Computed values

orthorhombic LaNpAu4Ge4 (Cmmm); r2SCAN-L (remark: doubtful: it includes the strain energy of another functional's geometry); ΔE_mix vs. I4/mmm NpAu2Ge2 and I4/mmm LaAu2Ge2 236.0 meV atom⁻¹
tetragonal U3Si, (101)-oriented surface, slab thickness = 9.7 Å; r2SCAN meta-GGA; vacuum work function 3.52 eV
pseudobrookite-type FeTi2O5, neutral vacancy on the Fe sublattice (V_Fe), supercell size: 48 atoms; LDA+U; net spin magnetic moment per cell 22 μ_B; maximum local spin moment 3.954 μ_B
tetragonal Hf2Rh2Au (P4/mbm); DFT (PBEsol); a-axis lattice constant 7.354 Å; lattice parameter c 3.197 Å; theoretical density 14.60 g/cc; ⟨dNN⟩ 2.669 Å; shortest interatomic contact 2.621 Å
rhombohedral InGaZnO4 (R3m); HSE06 hybrid DFT; theoretical width of the largest electronic gap close to EF 3.008 eV; theoretical electronic gap between occupied and empty levels 3.008 eV; vs experiment: InGaZnO4 (R-3m): band gap 3.27 eV (powder, optical gap)
tetragonal Zr3Pd2Al (P4/mmm), Hf at the Zr position (Hf_Zr) (next to 4 Al, 4 Pd and 4 Zr), 1/12 substitution; HSE06 hybrid DFT; substitution energy E_sub 0.17 eV
hexagonal TiBiSe2 (P-6m2), (11-20)-oriented surface, slab thickness = 7.0 Å; DFT (PBEsol); mean density of states in a window of roughly ±0.2 eV centred on EF 0.429 states/eV per atom; maximum local spin moment 0.000 μ_B
hexagonal ordered W0.2Mo0.8N (P-6m2), neutral vacancy on the Mo sublattice (V_Mo) (site 1 of 2), supercell size: 40 atoms; optB86b-vdW (remark: doubtful: the cells may differ in a second way, such as a distortion that only some of them made, so their differences needn't come from the stated change); mean density of states in a window of roughly ±0.4 eV centred on EF 0.457 states/eV per atom
FeB4 (Pnnm), P substituting for B (6-fold site), 12.5% P; r2SCAN meta-GGA; mean density of states in a window of roughly ±0.4 eV centred on EF 0.264 states/eV per atom; spin polarization around the Fermi energy -8.98 %; net spin magnetic moment per cell 1.909 μ_B; maximum local spin moment 1.133 μ_B
orthorhombic Y4Au3Al (Pmm2), Cd at the Au position (Cd_Au) (site 1 of 3), 1/12 substitution; r2SCAN meta-GGA; a-axis lattice constant 3.778 Å; cell length b 4.592 Å; lattice parameter c 11.19 Å; doped-site bond distance d_avg, averaged over the 9 nearest neighbours 3.111 Å; relative variation of the volume per atom 0.708 %
monoclinic Co2PtNi8 (C2/m); PBEsol+DMFT; largest screened d-shell local moment in the paramagnetic phase 1.286 μ_B; largest instantaneous d-electron local moment 1.767 μ_B; QP mass enhancement 2.598
CaO2 (Pna21), (100) surface, 14.0 Å film; HSE06 hybrid DFT; ionization energy 5.02 eV
orthorhombic GaAlNP (Pmn2_1), Mn at the Al position (Mn_Al), 25% Mn-doped; PBEsol+SOC; net spin magnetic moment per cell 3.966 μ_B; maximum local spin moment 3.347 μ_B; max. abs. orbital moment on a single atom 0.001 μ_B
scheelite-type CaMoO4 (I4_1/a); r2SCAN meta-GGA; directional harmonic mean hole mass ⟨1/mh*⟩⁻¹ 2.155 m₀; G_VRH 41.18 GPa; Young's modulus E in the Hill approximation 106.4 GPa; C11 151.8 GPa; C12 66.60 GPa; C13 50.29 GPa; vs experiment: shear modulus 39.9 GPa (powellite, single crystal, 298 K, isotropic average), Young's modulus 103 GPa, C11 144.7 GPa (tetragonal, single crystal, 298 K), C12 64.8 GPa (single crystal, 293 K), C13 44.6 GPa (single crystal)
hexagonal Y3PdIn2Al3 (P-62m), (10-10)-oriented surface, slab thickness = 18.5 Å; DFT-LDA; mean density of states in a window of roughly ±0.2 eV centred on EF 0.540 states/eV per atom
orthorhombic FeCo3Ge (Cmcm), (001)-oriented surface, slab thickness = 7.9 Å; DFT (PBEsol); mean density of states in a window of roughly ±0.2 eV centred on EF 0.835 states/eV per atom; spin polarization around the Fermi energy -52.48 %; maximum local spin moment 2.894 μ_B